With hybrid DFT (HSE06), we obtain for beta-moly disilicide (P6<sub>2</sub>22) (-0.8% biaxial strain in the (10-10) plane) a computed bandgap energy of 0.52 eV. With hybrid DFT (HSE06), we obtain for cubic Mg6 O8 Ti1 (Fm-3m) (+2% uniaxial strain along [001]) a computed bandgap energy of 5.52 eV. With optB86b-vdW, we obtain for orthorhombic Nb2 Ni1 (Fmmm) (Fmmm order) a near-Fermi-level density of states (DOS, window half-width ≈ 0.4 eV) of 0.878 states/eV per atom. Experimentally, unstrained ScCuO2 (3-layer polytype, R-3m) has an optical gap of 3.88 eV (powder, UV-vis absorption spectra). With GW (G0W0 from r²SCAN), we obtain for delafossite ScCuO2 (R-3m) (+4.5% biaxial strain in the (0001) plane) a computed E<sub>g</sub>^dir of 3.430 eV. With N12, we obtain for Ru2Pt2PdMn2Ni (C2/m) (on the lattice of Fe2Pt2PdMn2Ni) (remark: doubtful) a net magnetic moment μ of 0.68 Bohr magnetons per atom. With DFT (r2SCAN), we obtain for trigonal Hf3 N6 W1 Zr2 (P3m1) a bulk modulus B of 279 GPa. In experiments on SnS (orthorhombic, Pnma), the density is 5.22 g/cm³ (298 K). Calculations on SnS (Pm-3m) with DFT (r2SCAN) yield a volumetric mass density of 5.670 g/cm^3, an avg. NN distance r<sub>NN</sub> of 3.061 Å, a unit-cell edge length a of 3.535 Å and a mean distance d<sub>avg</sub> of the 8 nearest atoms from the Sn site of 3.061 Å. Calculations on C2H4N2S2 (P21/c) (at 3 GPa) with rVV10 (remark: without LO-TO splitting) yield a highest Γ-point phonon frequency of 3054 cm^-1. Calculations on rhombohedral Au1 Ga1 Se2 (R-3m) with DFT (r2SCAN) yield a cell volume per atom of 23.7 Å3/atom. Calculations on tetragonal Cu1 Li8 (I4/mmm) (+2% biaxial strain in the (100) plane) with DFT (r2SCAN) (remark: doubtful) yield a c lattice constant of 4.214 Å, a minimum first-shell distance around Cu of 2.768 Å and a longest Cu–X distance (X = first-shell neighbor) of 2.855 Å. With SCAN+rVV10, we obtain for trigonal C2 Hf2 Ti1 W3 (P3m1) (+0.75% biaxial strain in the (0001) plane) a near-Fermi-level density of states (DOS, window half-width ≈ 0.2 eV) of 0.896 states/eV per atom. With AM05, we obtain for monoclinic As1 Pd1 Pt2 Te1 (P2<sub>1</sub>/m) a computed bandgap energy of 0.00 eV. With DFT (PBEsol), we obtain for monoclinic Co2 F8 Ni1 Sr1 (P2/m) (remark: not the ground state) a bulk modulus B of 67 GPa. With MACE-MPA-0 (machine-learned potential), we obtain for tetragonal Cr1 Cu5 P1 (P4/mmm) (remark: not the ground state) an arithmetic mean of the Voigt and Reuss shear moduli of 38.24 GPa, a Hill Young's modulus E<sub>H</sub> of 103.8 GPa, a C<sub>11</sub> of 147.2 GPa, a C<sub>12</sub> of 103.0 GPa, a C<sub>13</sub> of 106.5 GPa and a C<sub>33</sub> of 158.8 GPa. With SevenNet-l3i5+D3(BJ) (machine-learned potential), we obtain for orthorhombic ordered Cd<sub>0.6</sub>Mg<sub>0.4</sub>Se<sub>0.8</sub>Te<sub>0.2</sub> (Imm2) a bulk modulus B of 46 GPa. Calculations on tetragonal Co3 Mn4 Ni1 (I4/mmm) with MACE-MPA-0 (machine-learned potential) yield a C<sub>44</sub> of 136.1 GPa, a Poisson's ratio (Voigt–Reuss–Hill average) of 0.271, a polycrystalline longitudinal elastic wave velocity v<sub>l</sub> of 6.153 km/s, a polycrystalline shear wave velocity of 3.449 km/s and a θ<sub>D</sub> from the mean sound velocity of 497.9 K.